Computed values

DFT (PBE) predicts that MnPdCoCu₅ [Pmm2] has a net spin moment of 0.64 Bohr magnetons per atom. DFT (PBE) predicts that a sheet of SnCdSSe has an electron affinity of 3.74 eV. RPBE predicts that La₅Pb₃ [P6₃/mcm] (remark: doubtful: it includes the strain energy of another functional's geometry) has a formation energy of -0.53 eV/atom. Experiment gives La5Pb3 (P63/mcm) a formation enthalpy of -577 kJ/mol (300 K, direct isoperibol calorimetry). SevenNet-0 (machine-learned potential) predicts that LiRhSc2 [Fm-3m] (remark: without LO-TO splitting) has a highest-frequency Γ mode without LO–TO splitting of 326 cm-1. WC gives rutile VO2 [P42/mnm] (-1.2% biaxial strain in the (001) plane) a net spin moment of 0.33 Bohr magnetons per atom. DFT (PBE) predicts that FePtPdNi [Cmmm] has a V/N of 13.7 Å³/atom. DFT (PBEsol) gives Ba2TiZrO6 [P4/mmm] a formation energy of -3.33 eV/atom. SevenNet-0 (machine-learned potential) predicts that 10H-ZnS (biaxially strained by +2% in the (101̄0) plane) has a V/N of 20.7 Å³/atom. As measured, unstrained ZnS (10-layer polytype, P63mc) has a volume of 19.76 Å³/atom (diffraction). DFT (r2SCAN) gives beta-Si₃N₄ a min. optical phonon freq. at Γ (imag. as negative) of 185.3 cm-1. DFT (r2SCAN) predicts that an isolated sheet of ordered WSe₁.₅Te₀.₅ (remark: doubtful) has an E_vac − E_VBM of 4.92 eV. WC predicts that ordered Sc₀.₅In₀.₂₅Ga₀.₂₅N [Cmmm] has a formation energy of -0.98 eV/atom. DFT (PBEsol) predicts that hcp Ta has a DOS near E_F (about ±0.2 eV) of 1.260 states/eV per atom, a Fermi-surface average of v_F of 4.764 10⁵ m/s and an energy relative to bcc of 292.6 meV per atom.